Simulation summary

PdRb2C2 [P-3m1]
functional: DFT-HSE06
computed lowest direct bandgap: 2.447 eV
measured: smallest direct gap 2.77 eV (powder, diffuse reflectance)

Bi2KRbF8 [C2/m]
functional: DFT-PBEsol
computed lowest direct bandgap: 4.669 eV

smithsonite (ZnCO3) [R-3c]
functional: PBEsol+U
computed lowest direct bandgap: 4.994 eV

BiO2 [C2/c]
functional: SCAN0
computed lowest direct bandgap: 3.339 eV
measured: optical gap 2.0 eV (monoclinic, powder, UV-Vis diffuse reflectance)

Ba2SiGeO6 [P21]
functional: evGW0@PBEsol
computed lowest direct bandgap: 6.773 eV

PbSiTeO6 [P312], on the lattice of PbGeTeO6
functional: DFT-HSE06
computed lowest direct bandgap: 3.587 eV

K6O2S [P-31m], at a pressure of 6 GPa
functional: PBEsol0
computed lowest direct bandgap: 3.679 eV

HgMgTe2 [Pmn2_1], at the lattice parameters of MgCdTe2
functional: DFT-r2SCAN
computed lowest direct bandgap: 0.915 eV